In experiments on CdP2 (P43212), the band gap is 2.02 eV (single crystal, 293 K). HSE06 gives β-CdP2 a computed band gap of 2.14 eV.

r²SCAN gives Y5RuGa [C2] a current spin polarization (I_maj − I_min)/(I_maj + I_min) of -14 %, a minimum directional plasma frequency of 0.99 eV, a largest principal value of the plasma frequency tensor of 1.31 eV, a ρ × λ of 50.9 10⁻¹⁶ Ω m², a resistivity × electron MFP, best axis of 38.7 10⁻¹⁶ Ω m² and a ρλ figure of merit along the least favorable axis of 61.0 10⁻¹⁶ Ω m².

anisotropic Eliashberg theory in PBEsol gives Heusler ScNi2In a T_c obtained by solving the anisotropic Eliashberg equations of 0.0 K.

DD-r2SCANH with spin-orbit coupling gives ScGa3O6 (scandium gallium oxide) [#146] a minimum direct energy gap less the fundamental gap with the dielectric-dependent hybrid DD-r²SCANH of 0.13 eV.